compound & space group & case & method & calculated smallest direct gap [eV] & measured \\
\hline
SbP$_4$TaO$_{10}$ & Pc & - & HSE06@PBE & 2.857 & - \\
Ga6PAs5 & Cm & -2.25% biaxial strain in the (001) plane & GW (G0W0@PBE) & 1.283 & - \\
SiBr$_3$ & C2/m & sheared by +1.12% between the [100] and [010] axes & r2SCAN & 4.578 & - \\
ordered Mg$_{0.5}$Cd$_{0.5}$S & P3m1 & under uniaxial strain of -3% in the [11$\bar{2}$0] direction & LAK & 2.816 & - \\
ordered MoS$_{1.5}$Te$_{0.5}$ & Imm2 & - & optB88-vdW & 0.650 & - \\
Mg2CdWO6 & Imm2 & - & PBEsol & 1.819 & - \\
ordered Ge$_{1.5}$Si$_{1.5}$N$_4$ & C2 & -1.2% biaxial strain parallel to (010) & PBE & 2.948 & - \\
ordered Al$_{0.25}$Ga$_{0.75}$N & P3m1 & - & GW (G0W0@PBE) & 3.597 & Al0.25Ga0.75N (alloy, P63mc): band gap 3.95 eV (film, 106 nm, 300 K, spectroscopic ellipsometry) \\
Zr$_3$N$_2$O$_3$ & Cmc2$_1$ & - & PBE & 2.874 & - \\
6H-SiC & - & P63mc starting geometry & r2SCAN & 3.566 & SiC (cubic, F-43m): smallest direct gap 6.0 eV (300 K) \\
calcium zirconium titanium oxide Ca$_2$ZrTiO$_6$ & P4/mmm & - & mBJ & 3.034 & - \\
GaAl3N4 & P-43m & +1.6% biaxial strain in the (001) plane & GW (G0W0@PBE) & 4.502 & GaAl3N4 (alloy, P63mc): band gap 5.2 eV (film, doped, 295 K, photoluminescence) \\
B1 InN & - & - & SCAN & 1.265 & InN (P63mc): band gap 0.7 eV (approximate) \\
ordered Ge$_{0.75}$Si$_{0.25}$ & P$\bar{4}$m2 & - & r2SCAN & 0.745 & - \\
PbZnSiSe4 & I-4 & - & HSE06@PBE & 2.061 & - \\
Ba$_2$OI$_2$ & Ibam & -2.25% biaxial strain parallel to (001) & HSE06@PBE & 4.421 & - \\